First-principles data

TaScB<sub>2</sub> [Pmn2<sub>1</sub>, orthorhombic] / DFT (PBEsol) / density of states N(E) averaged over approximately E<sub>F</sub> ± 0.2 eV 0.514 states/eV per atom
PbCdTi<sub>2</sub> [Pmmm, orthorhombic], +1.5% equibiaxial strain in (001), other strain components zero / WC / lowest Γ-point phonon frequency excluding acoustic modes (imaginary reported as negative) 66.04 cm⁻¹
AlScN<sub>2</sub> [C2/m, monoclinic], [010], [100] shear strain component = +3% / RPBE / calculated direct band gap 1.762 eV
PtLiF<sub>6</sub> [R-3, rhombohedral] / DFT (PBE) / cell parameter along the c axis 13.68 Å / density ρ 4.958 g/cc / average distance from each atom to its closest neighbor 1.938 Å / shortest Li–X distance (X in the first shell) 2.046 Å / maximum first-shell Li–neighbour separation r<sub>max</sub> 2.046 Å; vs measured: a = 5.024, c = 13.623 Å
Zn<sub>2</sub>MgO<sub>3</sub> [P3m1, trigonal], -3% strain applied along the [1-100] axis / PET-OMAD-S+D3(BJ) (machine-learned potential) / volume per atom 11.5 Å³/atom
tetragonal BaTiO3 [P4mm] / TPSS (remark: doubtful) / conduction-band effective mass 0.66 m0; vs measured: electron mass 6.5 m_e (n-type)
SnMoS<sub>4</sub> [Cmmm, orthorhombic], P = 2 GPa / DFT (PBE) / density of states N(E) averaged over approximately E<sub>F</sub> ± 0.2 eV 0.565 states/eV per atom
ZrTa2Nb2N5 [I4/mmm] / DFT (r2SCAN) / calculated bandgap 0.00 eV
HgS [P6<sub>3</sub>/mmc, hexagonal] / LDA (VWN) / density of states N(E) averaged over approximately E<sub>F</sub> ± 0.2 eV 0.248 states/eV per atom / mean Fermi speed 4.370 10⁵ m/s
MoHfN<sub>2</sub> [P-6m2, hexagonal], under biaxial strain of +1% in the (0001) plane / DFT (PBE) / density of states N(E) averaged over approximately E<sub>F</sub> ± 0.2 eV 0.648 states/eV per atom / strain energy E<sub>s</sub> 3.068 meV/atom / mean in-plane normal stress in the tension-positive convention 4.744 GPa
NbLi<sub>2</sub>Se<sub>2</sub> [P-4m2, tetragonal], ordered, space group P-4m2, 100% unlike pairs / SevenNet-0 (machine-learned potential) (remark: doubtful: it relaxed to a cell whose proportions differ from the given one's by over 8%) / total energy minus that of the P-4m2 configuration in which 67% of pairs are unlike 12.87 meV/atom
PdMn [C2/m, monoclinic], P = 12 GPa / DFT (PBEsol) / volume per atom 13.1 Å³/atom; vs measured: PdMn (P4/mmm) at ambient pressure: volume 14.84 Å³/atom (diffraction)
HfSiC2 [P3m1] / PW91 / hole eff. mass (directional harmonic avg.) 0.883 m0
GaY<sub>3</sub>O<sub>6</sub> [Cmc2<sub>1</sub>, orthorhombic], +1% uniaxial deformation along [001], cell otherwise fixed / MACE-MPA-0+D3(BJ) (machine-learned potential) / strain energy E<sub>s</sub> 1.206 meV/atom / longitudinal stress in uniaxial tension (+) or compression (−) 2.848 GPa
InPb [R-3m] / PET-OMat-S (machine-learned potential) / C44 5.00 GPa / Poisson's ratio (Hill) 0.416 / isotropic aggregate V<sub>P</sub> 2.260 km/s / polycrystalline transverse sound velocity 0.857 km/s / Debye temperature derived from elastic moduli 93.19 K
HfTiO4 [P-4m2] / HSEsol / calculated bandgap 3.78 eV; vs measured: HfTiO4 (orthorhombic, Pbcn): optical gap 3.42 eV (film, as deposited, indirect allowed transition, XPS Hf:Ti 0.48:0.52, optical absorption)